With r2SCAN+U+rVV10, we obtain for trigonal KCrVCl6 (P-31c, trigonal) a magnitude of the Cr quadrupole coupling constant of 1.17 MHz, a highest NQR transition frequency for Cr of 0.587 MHz, a V-site Vzz of 0.55 ×10²¹ V/m², an EFG asymmetry (V) of 0.00, a magnitude of the V quadrupole coupling constant of 0.692 MHz and a highest NQR transition frequency for V of 0.148 MHz.

With r2SCAN+U shifted to the HSE06 gap, we obtain for monoclinic Ca2CoNbO6 (P21/m, monoclinic) a long-wavelength refractive index of 2.24, an optical dielectric constant of 5.02, a refractive index at 589 nm of 2.37, a zero-frequency electronic birefringence Δn(0) of 0.153, a double refraction for 589 nm light of 0.241 and a Vd of 11.

With r2SCAN+U, we obtain for CaMnGeO4 (Pnma) an elastic constant C11 of 137 GPa, an elastic constant C12 of 72.2 GPa, an elastic constant C13 of 70.9 GPa, an elastic constant C22 of 158 GPa, an elastic constant C23 of 81.4 GPa and an elastic constant C33 of 206 GPa.

With r2SCAN+U, we obtain for monoclinic Mn4FeO8 (C2/m, monoclinic) a Mn 3d orbital occupancy per atom of 4.9, an occupied Mn 3d band centre relative to the VBM of -4.73 eV, a Fe 3d orbital occupancy per atom of 5.7, an occupied Fe 3d band centre relative to the VBM of -6.90 eV, an O 2p orbital occupancy per atom of 5.0 and an occupied O 2p band centre relative to the VBM of -4.43 eV.

Calculations on orthorhombic NaLiWS4 (Cmcm, orthorhombic) with r2SCAN+rVV10 yield a Na-site Vzz of -0.30 ×10²¹ V/m², an EFG asymmetry (Na) of 0.61, a magnitude of the Na quadrupole coupling constant of 0.751 MHz, a highest NQR transition frequency for Na of 0.399 MHz, a Li-site Vzz of 0.027 ×10²¹ V/m² and an EFG asymmetry (Li) of 0.85.

Calculations on monoclinic Ba2V3O8(OH) (P21/m, monoclinic) with r2SCAN+U shifted to the HSE06 gap yield a RI at 589 nm (along b) of 1.98, a refractive index at 589 nm nearly parallel to a* of 1.98 and a refractive index (589 nm, 8° from c) of 2.07.

With r2SCAN, we obtain for orthorhombic Ir5In6 (Immm, orthorhombic) an Ir 5d partial density of states at the Fermi level per eV per Ir atom of 0.43, an In 5s partial density of states at the Fermi level per eV per In atom of 0.018 and an In 5p partial density of states at the Fermi level per eV per In atom of 0.18.

With r2SCAN, we obtain for tetragonal MgPtCu2 (P4/mmm, tetragonal) a formation energy per atom of -0.4 eV/atom.

With r2SCAN+rVV10, we obtain for rhombohedral Na2TiCl6 (R-3, rhombohedral) a conduction-band effective mass of 8.90 m_0.

With r2SCAN, we obtain for Na2InGaF6 (R3) an electron DOS effective mass of 0.80 m_0, an effective density of states in the conduction band at 300 K of 1.8e+19 cm^-3, an energy separation to the next conduction band of 2.35 eV, a valence-band hole effective mass of 4.4 m_0, a hole density-of-states effective mass of 15 m_0 and a Nv at 300 K of 1.4e+21 cm^-3.

Calculations on tetragonal Ca2Pd5Au2In (P4/mbm, tetragonal) with r2SCAN yield a plasma frequency of 3.51 eV, a vF,rms of 5.32 ×10⁵ m/s, an interconnect figure of merit ρλ of 23.8 ×10⁻¹⁶ Ω m², a minimum unscreened plasma frequency of 2.66 eV, a plasma frequency along the direction where it is highest of 4.77 eV and a resistivity–mean free path product along the best axis of 14.3 ×10⁻¹⁶ Ω m².

With r2SCAN+rVV10, we obtain for tetragonal Sr2AgAu3Bi4 (P-4m2, tetragonal) an Ag 4d orbital occupancy per atom of 9.9, an occupied Ag 4d band center relative to the Fermi level of -5.05 eV, an Au 5d orbital occupancy per atom of 9.7, an occupied Au 5d band center relative to the Fermi level of -4.86 eV, a Bi 6s orbital occupancy per atom of 1.9 and an occupied Bi 6s band center relative to the Fermi level of -11.25 eV.

Calculations on monoclinic K3Pb2US6 (C2/m, monoclinic) with r2SCAN+rVV10 yield a μ_U of 1.21 μ_B.

Calculations on hexagonal La3AgGeSe7 (P63, hexagonal) with r2SCAN+rVV10 yield an effective hole mass parallel to the ab plane of 1.0 m_0 and a hole effective mass along c of 2.6 m_0.

With r2SCAN shifted to the HSE06 gap, we obtain for rhombohedral ScZr3F15 (R-3c, rhombohedral) an index of refraction at 589 nm for light polarized perpendicular to the c-axis of 1.59 and a refractive index along the c axis at 589 nm of 1.60.

Calculations on NiRhSn4 (P4/mmm) with r2SCAN yield a Ni 3d partial density of states at the Fermi level per eV per Ni atom of 0.43, a Rh 4d partial density of states at the Fermi level per eV per Rh atom of 0.34, a Sn 5s partial density of states at the Fermi level per eV per Sn atom of 0.090 and a Sn 5p partial density of states at the Fermi level per eV per Sn atom of 0.25.

With r2SCAN, we obtain for LaMg2Pt (Cmcm) an optical reflectivity R at 450 nm of 55 %, an optical reflectivity R at 550 nm of 59 %, an optical reflectivity R at 633 nm of 60 % and an optical reflectivity R at 650 nm of 59 %.

With r2SCAN, we obtain for cubic NbNi4Zn (F-43m, cubic) a spectral position of the reflectivity minimum of 600 nm and a minimum reflectance of the dip of 52 %.

With r2SCAN+U, we obtain for monoclinic AgCuPuO5 (C2/c, monoclinic) a mean Bader charge on silver atoms of 0.81 e, a mean Bader charge on copper atoms of 1.24 e, a mean Bader charge on plutonium atoms of 2.76 e and a mean Bader charge on oxygen atoms of -0.96 e.

Calculations on Au2ZnSb (C2/m) with r2SCAN yield a bare Drude plasma energy of 7.59 eV, a minimum principal-axis bare plasma energy ħω_p,min of 6.70 eV, an energy of the lowest plasmon mode of 10.24 eV, a Q_LSP (−ε′/ε″) at 633 nm of 1.2, a solar absorptance αs (opaque) of 21 % and a luminous transmittance T_lum for a 10 nm thin film of 21 %.

With HSE06, we obtain for tetragonal Ca2Ni2GeSi (P4mm, tetragonal) a calculated band-gap energy of 0.0 eV.

Calculations on hexagonal La6InSn2 (P-62m, hexagonal) with r2SCAN yield a bulk elastic modulus of 44 GPa.

Calculations on AgCu2O2(SO4)2 (C2/m) with r2SCAN yield a spin polarization of the current of -100 %.

Calculations on tetragonal MoMnNi6 (P4/mmm, tetragonal) with r2SCAN yield a mean Bader charge on molybdenum atoms of 0.78 e, a mean Bader charge on manganese atoms of 0.71 e and a mean Bader charge on nickel atoms of -0.25 e.

Calculations on CaFe3N3 (P21/m) with r2SCAN yield a Pugh's ratio B/G of 1.44, a longitudinal acoustic velocity of 6.25 km s⁻¹, a transverse acoustic velocity of 3.75 km s⁻¹, an average speed of sound of 4.15 km s⁻¹, a θD of 545 K and a minimum lattice thermal conductivity κ_min of 1.5 W m-1 K-1.

With r2SCAN, we obtain for SrCu4P2 (R-3m) an imaginary part of the interband dielectric function at 3 eV of 11 and an imaginary part of the interband dielectric function at 5 eV of 7.4.

Calculations on tetragonal CaNiRuP2 (I-4m2, tetragonal) with r2SCAN yield a bulk elastic modulus of 111 GPa.

Calculations on hexagonal Zr2TaB6 (P6/mmm, hexagonal) with r2SCAN yield a volume-normalised absorption cross-section of a small spherical particle in water over 400–700 nm of 17 μm²/μm³ and a volume-normalised absorption cross-section of a small spherical particle in water over 700–1350 nm of 6.4 μm²/μm³.

With r2SCAN+rVV10, we obtain for trigonal WMo2Te4Se2 (P3m1, trigonal) a conduction-band effective mass of 0.69 m_0.

Calculations on orthorhombic EuYPd2 (Amm2, orthorhombic) with r2SCAN yield a mean Bader basin volume V_Bader of Eu of 20.1 Å³, a mean Bader basin volume V_Bader of Y of 17.2 Å³ and a mean Bader basin volume V_Bader of Pd of 28.3 Å³.

With r2SCAN, we obtain for ScFeRuP2 (I-4m2) a mean imaginary dielectric constant ε₂ due to interband transitions at wavelengths of 800 to 2500 nm of 26.

Calculations on monoclinic C4HN5 (P21/c, monoclinic) with r2SCAN+rVV10 yield an average volume per atom of 12 Å³ per atom. In the lab, it shows a volume of 12.52 Å³/atom (110 K, diffraction).